Computed values

- ZrAgAl (P-6m2, No. 187), under uniaxial strain of +1.5% in the [0001] direction, other dimensions fixed: HSE06 calculated band gap 0.00 eV
- WPt (Pmma, No. 51): sX-LDA mean Fermi velocity 5.494 10⁵ m/s
- Li2ClI (I-42d), +1.5% biaxial strain in the (001) plane: r2SCAN lowest optical phonon at the zone centre (negative if imaginary) 61.49 cm⁻¹, mean electronic relative permittivity 2.797, long-wavelength refractive index (mean over directions) 1.672, birefringence (extraordinary less ordinary index) 0.004
- B3N2P (I-4m2, No. 119): GAM calculated band gap 1.60 eV
- C5Si3 (Cm): PET-OMAD-S (machine-learned potential) formation energy 0.11 eV per atom
- GeSn2S2Se4 (P3m1, No. 156), in the unit cell of NbSn2S2Se4: r2SCAN+rVV10 lowest optical phonon at the zone centre (negative if imaginary) 19.94 cm⁻¹
- Cs2Rb2BeAs2 (R-3m, No. 166): HSE06 elastic Debye temperature 120.5 K
- Rb4HCl2Br (P2/m), +0.5% uniaxial strain along [100]: B1WC calculated smallest direct gap 4.838 eV
- BaCu4As2 (Cmmm, No. 65), (100) biaxial strain, ε = +2.4%: HSE06 calculated band gap 0.00 eV
- SnCdTe2 (P3m1, No. 156), (0001) biaxial strain, ε = +1.5%: rVV10 volume 38.6 Å³ per atom
- CdZnSe2 (R3m, No. 160): vdW-DF2 volume 28.2 Å³ per atom
- KScTeSe (P1, No. 1): PBEsol formation energy -1.43 eV per atom
- Lu4SiGe3S4 (I-42m, No. 121): PBEsol volume 18.8 Å³ per atom
- Ag3SbO4 (P-43n, No. 218), -2% [110] uniaxial strain: PBEsol lowest optical phonon at the zone centre (negative if imaginary) -31.08 cm⁻¹
- anatase TiO2: PET-MAD-S 1.6 (machine-learned potential) mean lattice thermal conductivity at 300 K 8.156 W/(m K), lattice thermal conductivity across the c axis at 300 K 9.695 W/(m K), lattice thermal conductivity along the c axis at 300 K 5.078 W/(m K), mean lattice thermal conductivity at 300 K with a single isotope of each element 8.177 W/(m K) [measured: TiO2 (I41/amd): thermal conductivity = 13.9 W/(m K) (film, 345 nm, in the basal plane, 295 K, beam-offset time-domain thermoreflectance), thermal conductivity = 4.3 W/(m K) (film, 345 nm, along c, 295 K, time-domain thermoreflectance); TiO2 (anatase, I41/amd): thermal conductivity = 5.7 W/(m K) (300 nm polycrystalline sputtered film, through-thickness, electrical conductivity below 3 S/m, pulsed light heating thermoreflectance)]
- Li2TlGaSe4 (I-4): r2SCAN hole mass (harmonic mean over directions) 0.568 m_e